Simulation summary

| compound | symmetry | system | experiment | theory | remark | result |
|---|---|---|---|---|---|---|
| ZrRh8 | I4/mmm | - | - | GGA-PBEsol | - | atomic volume 14.2 Å3/atom |
| HgBe₇S₅Se₃ | P3m1, No. 156 | - | - | GGA-PBEsol | - | directionally averaged hole effective mass (harmonic mean) 0.697 m_0; median of the energy distribution of optical transitions 6.480 eV |
| Cr6RuPd | Pm-3 | - | - | OFR2 | doubtful: it includes the strain energy of another functional's geometry | ΔE_f 0.20 eV per atom |
| cinnabar-type HgSe | P3₂21, No. 154 | - | HgSe (cubic, F-43m): density = 8.26 g/cm³ | r2SCAN+D3(BJ) | - | lattice parameter a 4.320 Å; c lattice constant 9.814 Å; D_calc 8.780 g/cm³; mean nearest-neighbour distance 2.527 Å; minimum first-shell coordination distance d_min of Hg 2.527 Å; distance from Hg to its farthest first-shell neighbor 2.527 Å |
| NaBe2Zn2P3 | C2/m | R-3m order with 67% unlike pairs | - | r2SCAN meta-GGA | - | atomic volume 16.5 Å3/atom |
| Fe₃Se₄ | C2/m, No. 12 | -3% uniaxial strain along [100] | unstrained Fe3Se4 (C2/m): volume = 17.70 Å³/atom (diffraction) | PET-OMat-S (machine-learned potential) | - | atomic volume 16.2 Å3/atom |
| Hf4BC3 | Pm-3m | - | - | RPA@r2SCAN | - | ΔE_f -0.86 eV per atom |
| Nb₃Si₂ | P4/mbm, No. 127 | +1.6% biaxial strain in the (100) plane | - | LAK | - | electronic DOS in a window of about ±0.2 eV centered on the Fermi energy 0.599 states/eV per atom |
| Mg₂Cu₄SiGeS₆Se₂ | Cm, No. 8 | at 15 GPa | - | LAK | - | directionally averaged hole effective mass (harmonic mean) 0.655 m_0 |
| Sn₃S₅Te | P3m1, No. 156 | on the lattice of Zr3S5Te | - | r2SCAN+D3(BJ) | - | mean nearest-neighbour distance 2.617 Å; mean radius of the first coordination shell around the tin site 2.585 Å |
| Sr₂OPo | P4/nmm, No. 129 | - | - | RS-DDH | - | calculated electronic band gap 2.82 eV |
| MnSn2TaO8 | Immm | - | - | HSEsol | - | calculated electronic band gap 2.22 eV |
| Rb5AgO2Se | P4/mmm | - | - | r2SCAN meta-GGA | - | atomic volume 32.6 Å3/atom |
| Mg2ZnAl | P4mm | - | - | r2SCAN meta-GGA | - | electronic DOS in a window of about ±0.2 eV centered on the Fermi energy 0.364 states/eV per atom; ⟨v_F⟩ 9.068 10⁵ m/s; structural energy difference relative to the P63/mmc form -17.66 meV/atom |
| MnFe₃Pt₃Ni | Pmm2, No. 25 | - | - | PBEsol+DMFT | - | calculated electronic band gap 0.00 eV |
| Ba₂OPo | P4/nmm, No. 129 | - | - | GGA-PBEsol | - | low-frequency dielectric constant 17.7 |
| Pd₄AuCuSn₂ | Pmmm, No. 47 | - | - | DFT-LDA | - | electronic DOS in a window of about ±0.2 eV centered on the Fermi energy 0.597 states/eV per atom |
| NaSc₂NbO₆ | R3, No. 146 | - | - | GGA-PBEsol | - | atomic volume 12.0 Å3/atom |
| SrAg₂SnS₃Se | P1, No. 1 | - | - | MN15 | - | strong-absorption onset (α = 10 μm⁻¹) 4.221 eV; reflectance (589 nm) 16.48 %; RI at 589 nm 2.366; optical constant k at λ = 589 nm 0.000; RI at 193 nm 2.632; optical constant k at λ = 193 nm 1.306 |
| Mn2W3Sn | Cmmm | - | - | PET-OMat-S (machine-learned potential) | - | lowest q = 0 optical phonon frequency ν_opt (minus sign if imaginary) 100.2 cm^-1 |
| BiHBrI | P3m1 | - | - | SevenNet-0+D3(BJ) (machine-learned potential) | - | lowest q = 0 optical phonon frequency ν_opt (minus sign if imaginary) -96.84 cm^-1 |
| SbNO₂F₆ | Cmmm, No. 65 | at 2 GPa | SbNO2F6 (Cmmm): a = 6.812, b = 7.352, c = 5.566 Å (150 K, X-ray diffraction, on the paper's own axes) | HSE06+D3 | - | lattice parameter a 6.798 Å; c lattice constant 5.545 Å; D_calc 3.671 g/cm³; mean nearest-neighbour distance 1.659 Å; minimum first-shell coordination distance d_min of Sb 1.882 Å; distance from Sb to its farthest first-shell neighbor 1.895 Å |
| Re₄S₅Se₂Te | P3m1, No. 156 | - | - | r2SCAN+D3(BJ) | - | D_calc 8.547 g/cm³; mean nearest-neighbour distance 2.445 Å; lattice parameter a 3.279 Å; c lattice constant 24.85 Å; mean Re-site bond distance (CN = 6) 2.462 Å |
| CuBi2S4 | C2/m | - | - | r2SCAN meta-GGA | - | atomic volume 22.7 Å3/atom |